## BeB7P8 (F-43m)
r²SCAN results
net spin moment: 0.00 μB per atom

## monoclinic K3Ni5O10 (Cm, no. 8)
r2SCAN+U results
net spin moment: 0.00 μB per atom

## tetragonal K2Te (P42/mnm, no. 136)
r²SCAN results
net spin moment: 0.00 μB per atom

## monoclinic LiMg5Sn5VN12 (Pc, no. 7)
r²SCAN results
net spin moment: 0.00 μB per atom

## tetragonal TaMo3 (P4/nmm, no. 129)
r²SCAN results
net spin moment: 0.00 μB per atom

## cubic Ti3Ni20P6 (Fm-3m, no. 225)
r²SCAN results
net spin moment: 0.00 μB per atom

## orthorhombic Sc4SbS2 (Cmcm, no. 63)
r²SCAN results
net spin moment: 0.00 μB per atom

## cubic AuBe2 (Fd-3m, no. 227)
r²SCAN results
net spin moment: 0.00 μB per atom

## CdAu2SnS4 (Pmma)
r²SCAN results
net spin moment: 0.00 μB per atom

## tetragonal CuNi3O4 (I4/mcm, no. 140)
r2SCAN+U results
net spin moment: 0.00 μB per atom

## orthorhombic PdSeS (Pca21, no. 29)
r2SCAN+rVV10 results
net spin moment: 0.00 μB per atom

## rhombohedral InAlS2 (R3m, no. 160)
HSE06+D3 results
net spin moment: 0.00 μB per atom

## Pb2ZrO6 (Cmmm)
HSE06 results
net spin moment: 0.00 μB per atom

## rhombohedral Y3PN4 (R3m, no. 160)
r²SCAN results
net spin moment: 0.00 μB per atom

## monoclinic TlGa3O6 (Cm, no. 8)
HSE06 results
net spin moment: 0.00 μB per atom

## rhombohedral KTmSe2 (R-3m, no. 166)
r2SCAN+rVV10 results
remark: 4f moments left out
net spin moment: 0.00 μB per atom
measured: saturation moment per atom = 1.55 μB (in a saturating field, along c, 2 K, isothermal magnetization)

## orthorhombic Na2PdSe2 (Cmc21, no. 36)
vdW-DF-cx results
net spin moment: 0.00 μB per atom

## orthorhombic CuPd3O4 (Pmna, no. 53)
HSE06 results
net spin moment: 0.00 μB per atom

## monoclinic In2Se3 (Cm, no. 8)
r2SCAN+rVV10 results
net spin moment: 0.00 μB per atom

## SiO2 (P21)
r²SCAN results
net spin moment: 0.00 μB per atom

## triclinic (NO)(CO2)(BF4) (P-1, no. 2)
r2SCAN+rVV10 results
net spin moment: 0.00 μB per atom

## tetragonal Cu2MgGeTe4 (I-42m, no. 121)
HSE06 results
net spin moment: 0.00 μB per atom

## rhombohedral YbFe3NiSb12 (R-3, no. 148)
r²SCAN results
net spin moment: 0.00 μB per atom

## orthorhombic RbBa3O2 (Cmcm, no. 63)
r²SCAN results
net spin moment: 0.00 μB per atom

## tetragonal InGa3Al2 (P4/mmm, no. 123)
PBEsol results
net spin moment: 0.00 μB per atom

## tetragonal Ra2BaNiO4 (P4/nmm, no. 129)
r2SCAN+U results
net spin moment: 0.00 μB per atom

## monoclinic Sr2AlRhO6 (Cm, no. 8)
r²SCAN results
remark: the magnetic order is undecided
net spin moment: 0.00 μB per atom

## tetragonal Sr3La2Te10 (I4/mmm, no. 139)
rev-vdW-DF2 results
net spin moment: 0.00 μB per atom

## monoclinic TaW5O18(NO2) (Cm, no. 8)
r2SCAN+U results
net spin moment: 0.00 μB per atom

## rhombohedral La3GaO6 (R-3, no. 148)
PBEsol results
net spin moment: 0.00 μB per atom

## hexagonal ReB3 (P63/mmc, no. 194)
r²SCAN results
net spin moment: 0.00 μB per atom

## triclinic KNiO2 (P-1, no. 2)
r2SCAN+U results
net spin moment: 0.00 μB per atom